formula & symmetry & system & method & result & measured \\
\hline
Co2AgCu2 & P3m1 & Li substituting for Ag (site 2 of 2), 25% Li & PBEsol & cell parameter a 2.566 Å; cell length c 20.92 Å; doped-site bond distance d_avg, averaged over the 12 nearest neighbours 2.619 Å; relative variation of the volume per atom -1.856 % & - \\
Sn5Ge5Si2 & Cm & - & r2SCAN & cell parameter a 18.46 Å; unit cell dimension b 4.236 Å; cell length c 8.542 Å & - \\
Mg5In6Ga & Immm & Cd_Mg defect (site 3 of 3), 20% Cd & r2SCAN & cell parameter a 4.506 Å; unit cell dimension b 8.973 Å; cell length c 13.49 Å; doped-site bond distance d_avg, averaged over the 12 nearest neighbours 3.195 Å; relative variation of the volume per atom 0.657 % & - \\
SnHfSe3 & P-1 & Bi_Hf defect, 1 in 6 & rVV10 & cell parameter a 3.971 Å; unit cell dimension b 7.385 Å; cell length c 9.595 Å; doped-site bond distance d_avg, averaged over the 6 nearest neighbours 2.982 Å; relative variation of the volume per atom 1.153 % & - \\
CdZnGe2As4 & I-4 & Ga substituting for Ge (site 2 of 2), 1 in 8 & r2SCAN & cell parameter a 5.800 Å; cell length c 11.36 Å; doped-site bond distance d_avg, averaged over the 4 nearest neighbours 2.454 Å; relative variation of the volume per atom -0.126 % & - \\
titanite-type CaGe2O5 & C2/c & - & HSE06 & cell parameter a 6.584 Å; unit cell dimension b 8.779 Å; cell length c 6.908 Å; lattice parameter β (conventional cell) 113.5 deg & - \\
B-tantalum pentoxide & - & - & r2SCAN & cell parameter a 12.85 Å; unit cell dimension b 4.873 Å; cell length c 5.542 Å; theoretical density 8.714 g cm⁻³; average nearest-neighbor distance 1.896 Å; lattice parameter β (conventional cell) 103.8 deg & a = 12.785, b = 4.854, c = 5.528 Å (X-ray powder diffraction, on the paper's own axes); Ta2O5 (α, orthorhombic (low)): density = 8.3 g/cm³ \\
Ti3Cu4 & I4/mmm & W substituting for Ti (10-fold site), 1 in 15 & r2SCAN & cell parameter a 3.105 Å; cell length c 19.83 Å; doped-site bond distance d_avg, averaged over the 10 nearest neighbours 2.635 Å; relative variation of the volume per atom -0.345 % & - \\